DFT-r2SCAN predicts that tetragonal Mg$_2$ZrPd [P4/mmm, tetragonal] has a D(E) averaged from about 0.2 eV below to about 0.2 eV above E$_F$ of 0.876 states/eV per atom, an unscreened plasma energy averaged over polarisation directions of 4.722 eV, an unscreened plasma energy in the basal plane of 5.064 eV, a ħω_p,c of 3.950 eV, a directionally averaged resistivity–mean free path product of 10.16 10⁻¹⁶ Ω m² and a product of resistivity and electron mean free path in the ab plane of 8.636 10⁻¹⁶ Ω m².

MACE-MPA-0 (machine-learned potential) gives trigonal BaSi$_2$ (-0.8% [11$\bar{2}$0] uniaxial strain) a cell volume per atom of 25.6 Å³/atom. Experiment gives unstrained BaSi2 (P-3m1) a volume of 25.20 Å³/atom (diffraction).